Calculated properties

According to rigid-ion Morse (force field), MgO4Zn3 (P3m1, trigonal) (+1.2% biaxial strain in the (0001) plane) has a V/N of 11.8 Å³/atom.
At the CHGNet 0.3.0 (machine-learned potential) level, CGeSi2 (Cm, monoclinic) (-1% biaxial strain in the (010) plane) (remark: doubtful: it relaxed to a cell whose proportions differ from the given one's by over 8%) shows a V/N of 14.6 Å³/atom.
According to rev-vdW-DF2, TaMoS2Te2 (P3m1) has a V/N of 22.1 Å³/atom.
At the SCAN level, AgCu2Sb (F-43m) (at 4 GPa) shows a V/N of 15.8 Å³/atom.
According to PBEsol, ε-H2Ti has a V/N of 7.0 Å³/atom. Experiment gives it a volume of 7.25 Å³/atom (diffraction).
At the MACE-MPA-0 (machine-learned potential) level, CaLiMg2 (P4/mmm, tetragonal) shows a V/N of 25.7 Å³/atom.
At the WC level, zinc-blende AlAs (F-43m, cubic) (+0.5% biaxial strain in the (001) plane) shows a V/N of 23.1 Å³/atom. In the lab, unstrained AlAs (F-43m) shows a volume of 22.67 Å³/atom (diffraction).
According to PET-OMAD-S (machine-learned potential), BeCd2S2Se (P3m1, trigonal) has a V/N of 22.1 Å³/atom.